DFT results

Mn3Zr2Hf [No. 164] (FM state) was studied in r2SCAN (remark: doubtful: the average over energy may be far from the value at the Fermi level itself, and can even change the other way), where its near-Fermi-level density of states (DOS, window half-width ≈ 0.4 eV) equals 1.332 states/eV per atom. Within LDA, Ta2Ni2GeSi [Pmc21] is found to have a near-Fermi-level density of states (DOS, window half-width ≈ 0.4 eV) of 0.563 states/eV per atom. Within WC, MgMnSe2 [P4/mmm] (remark: not the ground state) is found to have a near-Fermi-level density of states (DOS, window half-width ≈ 0.4 eV) of 0.258 states/eV per atom, a near-EF spin polarization of 1.33 % and a maximum local spin moment of 4.173 μ_B. ZrRuCoSi2 [No. 22] was studied in r2SCAN+rVV10, where its near-Fermi-level density of states (DOS, window half-width ≈ 0.4 eV) equals 0.457 states/eV per atom. Ni2WTiSi2 [No. 11] (at 5 gigapascals) was studied in vdW-DF3-opt2, where its near-Fermi-level density of states (DOS, window half-width ≈ 0.4 eV) equals 0.614 states/eV per atom. Within LDA, NiTa2Si3 [No. 69] (constrained to the Zr2NiSi3 lattice) is found to have a near-Fermi-level density of states (DOS, window half-width ≈ 0.4 eV) of 0.570 states/eV per atom. Ru6FeW [No. 123] ([001], [110] shear strain component = +2.25%) was studied in PBEsol (remark: not the ground state), where its near-Fermi-level density of states (DOS, window half-width ≈ 0.4 eV) equals 1.124 states/eV per atom, its maximum local spin moment equals 1.768 μ_B, its ΔE vs. the undeformed cell equals 4.550 meV per atom and its shear stress component equals 4.849 GPa. Within HSE06, Mo4W4Nb3Ta3 [No. 38] (Amm2 site ordering, fraction of unlike pairs = 67%) is found to have a near-Fermi-level density of states (DOS, window half-width ≈ 0.4 eV) of 0.530 states/eV per atom. Within PBEsol+SOC, Ta2MoWCo8 [P-4m2] is found to have a near-Fermi-level density of states (DOS, window half-width ≈ 0.4 eV) of 1.609 states/eV per atom. Rh8HfMg3 [No. 156] was studied in PBEsol, where its near-Fermi-level density of states (DOS, window half-width ≈ 0.4 eV) equals 0.725 states/eV per atom. Within r2SCAN+D3(BJ)-ATM, TaTiW2Mo2 [I4/mmm] is found to have a near-Fermi-level density of states (DOS, window half-width ≈ 0.4 eV) of 0.771 states/eV per atom. Within HSE06, Cu2Au8Mn [No. 12] is found to have a near-Fermi-level density of states (DOS, window half-width ≈ 0.4 eV) of 0.243 states/eV per atom, a near-EF spin polarization of -2.22 % and a maximum local spin moment of 4.536 μ_B. Within r2SCAN-L, Zr2Hf2C2SeS [No. 156] (P3m1 site ordering, fraction of unlike pairs = 37%) is found to have a near-Fermi-level density of states (DOS, window half-width ≈ 0.4 eV) of 0.225 states/eV per atom. Within HSE06, SnCo3Y3 [No. 63] is found to have a near-Fermi-level density of states (DOS, window half-width ≈ 0.4 eV) of 0.492 states/eV per atom, a near-EF spin polarization of -18.13 % and a maximum local spin moment of 1.853 μ_B. Hf2Mg2SbAs [No. 63] (ε_biax = +0.5% in the (001) plane) was studied in HSE06, where its near-Fermi-level density of states (DOS, window half-width ≈ 0.4 eV) equals 0.362 states/eV per atom, its ΔE vs. the undeformed cell equals 0.647 meV per atom and its half-trace of the in-plane stress tensor (compression negative) equals 0.959 GPa. VSiC2 [No. 156] (+1% uniaxial deformation along [11-20]) was studied in r2SCAN, where its near-Fermi-level density of states (DOS, window half-width ≈ 0.4 eV) equals 0.360 states/eV per atom, its ΔE vs. the undeformed cell equals 1.147 meV per atom and its uniaxial stress (tension positive) equals 3.309 GPa. Within WC, Pb3AuPd12 [No. 123] is found to have a near-Fermi-level density of states (DOS, window half-width ≈ 0.4 eV) of 0.770 states/eV per atom. Al5InN5Sb [No. 8] was studied in r2SCAN, where its near-Fermi-level density of states (DOS, window half-width ≈ 0.4 eV) equals 0.121 states/eV per atom. Within LDA, Ir2MnGa [No. 123] (120° spin-spiral state) is found to have a near-Fermi-level density of states (DOS, window half-width ≈ 0.4 eV) of 0.530 states/eV per atom, a maximum local spin moment of 3.304 μ_B and an energy relative to the ferromagnetically initialized state of 22.23 meV per Mn atom. MgNi12Si3 [No. 123] was studied in PBEsol, where its near-Fermi-level density of states (DOS, window half-width ≈ 0.4 eV) equals 0.860 states/eV per atom, its near-EF spin polarization equals -11.23 %, its G_VRH equals 97.15 GPa, its E_VRH equals 252.8 GPa, its elastic constant C11 equals 291.3 GPa and its elastic constant C12 equals 170.3 GPa. Ti5Zr2C3N4 [No. 160] was studied in SCAN, where its near-Fermi-level density of states (DOS, window half-width ≈ 0.4 eV) equals 0.305 states/eV per atom. Nb4Se3S5 [Cm] (Cm order with 58% unlike pairs) was studied in LDA, where its near-Fermi-level density of states (DOS, window half-width ≈ 0.4 eV) equals 0.544 states/eV per atom. Pd2Co [No. 63] (parallel spin configuration) was studied in PBEsol, where its near-Fermi-level density of states (DOS, window half-width ≈ 0.4 eV) equals 1.159 states/eV per atom, its near-EF spin polarization equals -63.89 % and its maximum local spin moment equals 2.050 μ_B. Ga2ZnCo9 [No. 123] was studied in PBEsol+SOC, where its near-Fermi-level density of states (DOS, window half-width ≈ 0.4 eV) equals 1.440 states/eV per atom, its maximum local spin moment equals 1.546 μ_B and its maximum magnitude of the site-projected orbital moment equals 0.117 μ_B. Within PBEsol, fct FePt (remark: not the ground state) is found to have a near-Fermi-level density of states (DOS, window half-width ≈ 0.4 eV) of 1.160 states/eV per atom and a maximum local spin moment of 2.784 μ_B. When it is measured, the ordered moment is 2.8 μB (for Fe, by neutron diffraction, on a bulk sample). Within r2SCAN, IrPb2O4 [No. 123] (remark: doubtful: a missing or small moment may come from starting with too little spin, or none) is found to have a near-Fermi-level density of states (DOS, window half-width ≈ 0.4 eV) of 0.762 states/eV per atom. VS [P63mc] (spins parallel) was studied in PBEsol, where its near-Fermi-level density of states (DOS, window half-width ≈ 0.4 eV) equals 0.955 states/eV per atom, its near-EF spin polarization equals 3.60 % and its maximum local spin moment equals 1.985 μ_B. Within OFR2, Cr4ZrSe8 [P-3m1] (+1.5% biaxial strain in the (0001) plane) is found to have a near-Fermi-level density of states (DOS, window half-width ≈ 0.4 eV) of 0.346 states/eV per atom, a near-EF spin polarization of 59.73 % and a maximum local spin moment of 2.910 μ_B. Within TPSS, Sn4Pd8CaSr [No. 97] (constrained to the SrCaNi8Sn4 lattice) is found to have a near-Fermi-level density of states (DOS, window half-width ≈ 0.4 eV) of 0.365 states/eV per atom. Within SCAN, Pd3Te8 [R-3] (at 8 GPa) is found to have a near-Fermi-level density of states (DOS, window half-width ≈ 0.4 eV) of 0.453 states/eV per atom. Within LDA, SnNb3O6 [No. 182] is found to have a near-Fermi-level density of states (DOS, window half-width ≈ 0.4 eV) of 0.421 states/eV per atom. Fe2RuPb3O9 [No. 123] was studied in vdW-DF-cx, where its near-Fermi-level density of states (DOS, window half-width ≈ 0.4 eV) equals 0.441 states/eV per atom, its near-EF spin polarization equals -23.24 % and its maximum local spin moment equals 2.801 μ_B.